First-principles data

Formula, Space group, Functional, Longitudinal speed of sound [km/s], Transverse speed of sound [km/s], Debye temperature [K], experiment
α-SnS, Pnma, LAK, 2.89, 1.70, 179, "longitudinal speed of sound 3715 m/s (ultrasonic pulse echo), transverse speed of sound 1701 m/s (ultrasonic pulse echo), Debye temperature 300 K (orthorhombic layer, calorimetric, three-dimensional Debye fit over narrow temperature range)"
spinel CdCr2Se4, Fd-3m, BEEF-vdW, 4.14, 2.10, 242, "Debye temperature 237 K (polycrystal, calorimetric, low-temperature heat capacity)"
B20 FeGe, P213, rVV10, 5.53, 3.04, 428, "Debye temperature 390 K (cubic B20, single crystal, calorimetric, low-temperature specific heat)"
EuIr2Si2 (europium iridium silicide), "I4/mmm, no. 139", vdW-DF3-opt2, 4.95, 2.94, 376, "Debye temperature 270 K (single crystal, calorimetric, low-temperature specific heat)"
chalcopyrite CdSnP2, "I-42d, no. 122", PBE+D3, 4.59, 2.44, 274, Debye temperature 264 K (chalcopyrite)
cubic AlAs, -, OFR2, 5.94, 3.37, 390, "longitudinal speed of sound 5.7 km/s (approximate, derived from GaAs/AlAs superlattice line frequencies with elastic model, along growth axis, Raman folded acoustic phonons), Debye temperature 417 K (cubic, 300 K)"
pyrite-type PtSb2, "Pa-3, no. 205", BLYP, 3.83, 2.17, 243, "Debye temperature 330 K (pyrite, single crystal, 0 K, calorimetric, approximate)"
hcp Tm, "P63/mmc, no. 194", revPBE+D3, 3.08, 1.86, 199, "longitudinal speed of sound 3.02 km/s, transverse speed of sound 1.77 km/s, Debye temperature 200 K (0 K, from elastic constants)"
V2CAs, "P63/mmc, no. 194", revPBE+D3, 7.72, 4.47, 652, "Debye temperature 444 K (211 MAX phase, calorimetric)"
TlGaTe2 (thallium gallium telluride), "I4/mcm, no. 140", revPBE+D3, 2.69, 1.58, 168, Debye temperature 155 K (TlSe type)
B6P, "R-3m, no. 166", LAK, 13.8, 9.07, 1430, "Debye temperature 1160 K (boron carbide type, from elastic constants, sound velocities)"
B1 CdO, -, vdW-DF-cx, 5.05, 2.45, 349, Debye temperature 450 K
Nd3Ni13B2, P6/mmm, vdW-DF3-opt2, 5.44, 2.90, 409, Debye temperature 285.9 K (calorimetric)
EuO (europium oxide), "Fm-3m, no. 225", optB88-vdW, 4.71, 2.75, 358, Debye temperature 350 K
hexagonal close-packed Tl, -, revPBE+D3, 1.94, 0.847, 90.7, "longitudinal speed of sound 1630 m/s, or 1.63 km/s (hcp), transverse speed of sound 480 m/s, or 0.48 km/s, Debye temperature 100 K (calorimetric, from about half the Debye temperature up to it, specific heat)"
hcp Sc, "P63/mmc, no. 194", rVV10, 5.73, 3.27, 373, "longitudinal speed of sound 5.57 km/s, transverse speed of sound 3.07 km/s, Debye temperature 360 K (calorimetric, low-temperature limit)"
hexagonal close-packed Ti, -, r²SCAN+D3, 6.43, 3.41, 441, "longitudinal speed of sound 6000 m/s (293 K), transverse speed of sound 3.12 km/s, Debye temperature 415 K (α, A3)"
skutterudite LaOs4Sb12, -, rev-vdW-DF2, 4.31, 2.40, 272, "Debye temperature 270 K (single crystal, calorimetric, relaxation calorimetry)"
RuIn3 intermetallic, "P42/mnm, no. 136", revPBE, 4.21, 2.42, 278, "Debye temperature 258 K (single crystal, calorimetric, specific heat)"
LaTi2Al20 intermetallic, "Fd-3m, no. 227", r²SCAN+rVV10, 7.53, 4.59, 586, -
rock-salt TiN, Fm-3m, r²SCAN+D3, 10.3, 6.17, 963, "longitudinal speed of sound 9.4 km/s (Brillouin scattering), transverse speed of sound 5.72 km/s (Brillouin scattering), Debye temperature 650 K"
body-centered cubic Nb, -, vdW-DF3-opt2, 4.95, 1.69, 210, "longitudinal speed of sound 4.92 km/s (polycrystal, 293 K), transverse speed of sound 2092 m/s, or 2.092 km/s (293 K), Debye temperature 275 K (bcc, calorimetric, approximate)"
wurtzite InN, P63mc, LDA, 5.59, 2.83, 382, Debye temperature 660 K (298 K)
PrNi5 intermetallic, "P6/mmm, no. 191", r²SCAN+rVV10, 5.37, 2.84, 393, Debye temperature 334 K (calorimetric)